DFT results

compound  space group  system  theory  total magnetic moment per atom [μ_B/atom]  measured
HfMn3Fe3Ge6  P2  -2% uniaxial strain along [100]  DFT (PBEsol)  0.73  -
PdCrO₂ (palladium chromium oxide)  C2/m  uniaxial strain ∥ [010]: +3%, transverse dimensions constant  DFT-LDA  0.00  -
La₂Mn₂O₇ (lanthanum manganese oxide)  Fd-3m  -  vdW-DF-cx  0.55  -
WReS₃Se  P3m1  -  DFT-LDA  0.07  -
Al2TaCo3  Cm  -  DFT-LDA  0.00  -
HfVO₄ (hafnium vanadium oxide)  P2₁2₁2  -  LAK  0.17  -
Cs₂Ni₂O₃ (cesium nickel oxide)  P2₁/c  -  PBE+U  0.00  -
NaCuNiO₂ (sodium copper nickel oxide)  Pnma  -  PBE+U  0.40  -
YCo4Si  P-6m2  -  PBE+D2  0.66  YCo4Si (alloy, P6/mmm): saturation moment per atom = 0.4491 μB (5 K, SQUID saturation magnetisation)
TaFe2  P63/mmc  -  SCAN  1.15  -
antiperovskite Co₃SnC  -  ferromagnetically ordered  DFT (PBEsol)  0.30  -
SrCo2As2  I4/mmm  -  r2SCAN meta-GGA  0.24  -
colquiriite-type LiCaVF6  P-31c  -  mBJ  0.22  -
intermetallic LaMn₄In₈  I4/mmm  -  r2SCAN meta-GGA  1.07  -
intermetallic CeAlSn  I4₁md  -  DFT (PBEsol)  0.34  -
CuSeO₄  Cmcm  uniaxially strained by +1.5% along [100]  DFT (PBEsol)  0.17  -
Co₃Nb₄O₁₃ (cobalt niobium oxide)  R3m  -  PBE+U  0.45  -
Na2MnGeS4  I-42m  -  DFT-LDA  0.00  -
FeCoB₂ (iron cobalt boride)  I-4m2  (001) in-plane biaxial strain of -1.5%  DFT (PBE)  0.40  -
CrFeCl₃Br₃  R3  -  DFT-LDA  0.25  -
Li2MnN2  P-3m1  -0.75% uniaxial strain along [1-100]  r2SCAN meta-GGA  0.60  -
MgNi2O3  P-3m1  -3% biaxial strain in the (0001) plane  WC  0.67  -
Pd3Ni4  R-3m  spins alternating (11-20) planes  DFT (PBEsol)  0.00  -
ordered Co₂Si₀.₇₅Ge₀.₂₅  Pm  ferromagnetic (010) sheets with alternating magnetization  DFT-LDA  0.00  -